DFT results

## wurtzite ZnS [P63mc], (10-10) surface, 13.1 Å film
DFT-r2SCAN results
IP: 6.2 eV
experimental value: ZnS (phase not stated): ionisation energy 7.5 eV (photothreshold)

## SnBi(0 0 1) [Cmce, no. 64], 13.0-Å-thick slab
PBE+D3 results
WF: 4.0 eV

## In₄AlAsSb₄ [Cm, no. 8], In-site Hg (Hg_In) (site 1 of 4), 1-in-12 replacement
DFT-r2SCAN results
a-axis lattice constant: 7.805 Å
b lattice parameter: 4.529 Å
c-axis lattice parameter: 18.63 Å
average distance from the impurity site to the 4 nearest atoms: 2.780 Å
lattice volume change on a per-atom basis: -0.488 %

## HfTiN₂ [Pmmn, no. 59]
PW91 results
density of states N(E) averaged over approximately EF ± 0.2 eV: 0.364 states/eV per atom

## β-tin Si [I41/amd], (110) surface, 21.9 Å film
rSCAN results
remark: doubtful: it includes the strain energy of another functional's geometry
specific surface energy: 1.2 J/m^2
experimental value: Si (Fd-3m): surface energy 1.81 J/m² (single crystal, (110) face, double cantilever beam)

## orthorhombic zirconium ruthenium phosphide
DFT-r2SCAN results
density of states N(E) averaged over approximately EF ± 0.4 eV: 0.516 states/eV per atom

## Ge₂N₂O(0 1 0) [Cmc2₁, no. 36], 8.8-Å-thick slab
DFT (LDA) results
calculated band gap: 1.6 eV

## CdHfAs2O8 [I-4m2]
DFT-PBE results
calculated Eg (direct): 3.168 eV

## CsNiCl3 [P63/mmc]
optB88-vdW results
highest spin magnetic moment among all atomic sites: 1.413 μ_B
experimental value: ordered moment 1.1 μB (for Ni, neutron diffraction)

## β-Ge3N4 [P63/m], (0001) surface, 7.7 Å film
DFT (LDA) results
remark: doubtful: it includes the strain energy of another functional's geometry
specific surface energy: 2.3 J/m^2

## Cd6Te3S2Se [Cm]
vdW-DF results
mean atomic volume: 34 Å^3/atom

## HfZrTi₂Si₈ [C2, no. 5], Si-site As (As_Si) (site 4 of 6), 1-in-24 replacement
r2SCAN+SOC results
density of states N(E) averaged over approximately EF ± 0.4 eV: 0.285 states/eV per atom

## Pb4SiGe [P4/mmm], (101) surface, 8.3 Å film
PW91 results
WF: 3.8 eV

## LaCeO2Te [I4mm]
DFT-PBE results
spin polarization P close to the Fermi level: 99.91 %
highest spin magnetic moment among all atomic sites: 0.873 μ_B

## C11b TaNi₂(1 1 0), 9.0-Å-thick slab
MACE-MPA-0 (machine-learned potential) results
specific surface energy: 2.0 J/m^2

## Pb6Sn4Se3STe6 [C2]
DFT-PBE results
remark: doubtful: it includes the strain energy of another functional's geometry
formation energy from the elements: -0.4 eV/atom

## TiCo [Pm-3m], (110) surface, 4.1 Å film
DFT-PBEsol results
remark: doubtful
net spin moment: 0.0 μ_B/atom

## CoNiPt2 [I4/mmm]
DFT-PBE results
net spin moment: 0.8 μ_B/atom

## TiSnSi2O8 [P3m1]
DFT-HSE06 results
calculated band gap: 5.3 eV

## Au₃Ag₂(0 0 1) [Immm, no. 71], 14.3-Å-thick slab
DFT-PBEsol results
WF: 4.3 eV

## antifluorite magnesium germanide(1 1 1), 11.1-Å-thick slab
rSCAN results
IP: 3.4 eV

## TiSi, (100) film, about 7 Å thick, with Hf for the outermost Ti
DFT (LDA) results
density of states N(E) averaged over approximately EF ± 0.2 eV: 0.517 states/eV per atom

## Hf₂NbN₃ [Immm, no. 71]
DFT-PBEsol results
mean atomic volume: 11 Å^3/atom

## α-quartz germanium oxide, neutral Ge vacancy defect (v_Ge), 27 atoms per supercell
DFT (LDA) results
total spin magnetic moment of the cell: 4 μ_B
highest spin magnetic moment among all atomic sites: 0.952 μ_B